Computed values

compound	symmetry	case	method	remark	result	measured
SnSi2	I-4m2, #119	(100) face, 4.1 Å film, hydrogen-capped	PBE0@PBE	-	calculated band gap 2.78 eV	-
lanthanum aluminum germanide (LaAlGe)	I41md, #109	-	DFT-LDA	doubtful	density of states within about 0.2 eV of the Fermi level 0.243 states/eV per atom	-
GeSiO4	Cmmm	neutral Ge-on-Si antisite, 48-atom cell, from the pure elements	GGA-PBE	-	formation energy 3.03 eV	-
Li4Au2GaAs	R3m	-	GGA-PBEsol	-	lattice constant a 4.364 Å; lattice constant c 21.79 Å	-
tetragonal gamma-lithium metaaluminate	-	(001) face, 9.4 Å film	revTPSS	-	electron affinity 2.31 eV	-
tetragonal hafnium dioxide	-	(100) face, 5.3 Å film	GGA-PBEsol	-	calculated band gap 2.65 eV	bulk HfO2 (phase not stated): band gap = 5.8 eV
CuPt-ordered InAlP2	R3m	neutral P-on-Al antisite, 28-atom cell	GGA-PBE	-	calculated widest gap near the Fermi level 0.766 eV; calculated gap between filled and empty levels 0.766 eV	In0.5Al0.5P (zincblende random alloy, F-43m): smallest direct gap = 2.6 eV (film, low-temperature optical absorption)
Sn2HfS4Se2	Cm, #8	atomically thin sheet, 1 layer	PET-OMAD-S+D3(BJ) (machine-learned potential)	-	formation energy -0.71 eV/atom	-